{"formula": "Rb₂Ag₃InTe₄", "sg": "P4₂/mcm", "xc": "r2SCAN+rVV10", "formation energy [eV/atom]": -0.6}
{"formula": "VS4", "sg": "Cccm", "xc": "r2SCAN", "density [g/cm³]": 2.60, "cohesive energy [eV/atom]": 3.94, "measured": "VS4 (patronite, C2/c): density 2.81 g/cm³ (measured specific gravity)"}
{"formula": "tetragonal Na₃SbS₄", "xc": "r2SCANh", "volume [Å³/atom]": 23, "measured": "volume 23.39 Å³/atom (diffraction)"}
{"formula": "KInGeTe₄", "sg": "I4̄", "xc": "r2SCAN+rVV10", "density [g/cm³]": 4.74, "energy above competing phases [meV/atom]": 45, "cohesive energy [eV/atom]": 3.00}
{"formula": "Cs2AgReCl6", "sg": "Fm-3m", "xc": "r2SCAN", "net magnetic moment [μB/atom]": 0.0}
{"formula": "TlIn₃Te₆", "sg": "Pm", "xc": "r2SCAN", "net magnetic moment [μB/atom]": 0.0}
{"formula": "Li5CuTl2Pb", "sg": "P3m1", "case": "no spin", "xc": "r2SCAN", "volume [Å³/atom]": 18}
{"formula": "Ba₂Pt₃Zn₁₄", "sg": "R3m", "case": "NSP calculation", "xc": "r2SCAN", "volume [Å³/atom]": 17}
{"formula": "GdZrH₄", "sg": "P4/mmm", "xc": "r2SCAN", "largest atomic moment [μB]": 6.89, "magnetisation [T]": 1.31, "size of the spin polarisation at Fermi level [%]": 21, "lead of parallel spins over the best other order [meV per magnetic atom]": 8}
{"formula": "Rb₂Ac₃AsS₄", "sg": "R3̄m", "xc": "HSE06", "calculated band gap [eV]": 1.9}
{"formula": "RbReO₄", "sg": "I4₁/a", "xc": "r2SCAN+rVV10", "density [g/cm³]": 5.15, "cohesive energy [eV/atom]": 5.43, "measured": "density 4.99 g/cm³ (H0_4)"}
{"formula": "Mn2BeSi3", "sg": "P4mm", "xc": "r2SCAN", "net magnetic moment [μB/atom]": 0.0}
{"formula": "RbZnAs", "sg": "P6₃/mmc", "xc": "r2SCAN+rVV10", "bulk modulus [GPa]": 37}
{"formula": "MgNb2N", "sg": "P63/mmc", "xc": "r2SCAN+rVV10", "net magnetic moment [μB/atom]": 0.0}
{"formula": "MgMn₃Sb₂", "sg": "P4/nmm", "xc": "r2SCAN", "largest atomic moment [μB]": 4.33, "magnetisation [T]": 0.28, "size of the spin polarisation at Fermi level [%]": 62, "lead of parallel spins over the best other order [meV per magnetic atom]": -92}
{"formula": "Cs₂AgBiI₆", "sg": "P3̄m1", "xc": "r2SCAN+rVV10", "volume [Å³/atom]": 43}
{"formula": "Zr₃Ir₃BiSb₂", "sg": "P3m1", "xc": "HSE06", "calculated least direct gap [eV]": 1.79}
{"formula": "Sr(H2PO4)2·H2O", "sg": "P-1", "xc": "r2SCAN+rVV10", "density [g/cm³]": 2.57, "energy above competing phases [meV/atom]": 9, "cohesive energy [eV/atom]": 4.64}
{"formula": "(Se₆S₂)(SeCl₂)₂", "sg": "P1", "xc": "r2SCAN+rVV10", "volume [Å³/atom]": 28}
{"formula": "ZnFe₂Se₄", "sg": "I4̄2m", "xc": "r2SCAN", "net magnetic moment [μB/atom]": 0.0}
{"formula": "Li2AgVO4", "sg": "I-42m", "xc": "r2SCAN+rVV10", "volume [Å³/atom]": 12}
{"formula": "CuMnSeI", "sg": "P4/nmm", "xc": "r2SCAN", "calculated band gap [eV]": 1.1}
{"formula": "KAuSe₂", "sg": "P4/mbm", "xc": "optB86b-vdW", "volume [Å³/atom]": 27, "measured": "volume 27.16 Å³/atom (diffraction)"}
{"formula": "Li₂FeS₂", "sg": "Pc", "xc": "r2SCAN", "volume [Å³/atom]": 17}
{"formula": "Cs₂AgGaBr₆", "sg": "R3̄m", "xc": "r2SCAN+rVV10", "volume [Å³/atom]": 32}
{"formula": "CuCo₂(CN)₃", "sg": "Cmc2₁", "xc": "r2SCAN", "formation energy [eV/atom]": 0.4}
{"formula": "SrCdSbH", "sg": "P4/nmm", "xc": "DD-r2SCANH with spin-orbit coupling", "calculated band gap [eV]": 1.0}
{"formula": "CaLa₂Pt₃Bi₄", "sg": "I4̄2d", "xc": "r2SCAN", "calculated band gap [eV]": 0.0}
{"formula": "NaLi₂GaP₂", "sg": "I4̄2d", "xc": "HSEsol", "calculated band gap [eV]": 2.1}
{"formula": "CsInSe2", "sg": "C2/c", "xc": "r2SCANh", "volume [Å³/atom]": 38}
{"formula": "Cs₂TlNbSe₄", "sg": "I4̄2m", "xc": "HSE06", "calculated least direct gap [eV]": 2.88, "calculated band gap with spin-orbit coupling [eV]": 2.60}
{"formula": "YPtIn", "sg": "Pnma", "case": "NSP calculation", "xc": "r2SCAN", "formation energy [eV/atom]": -1.1}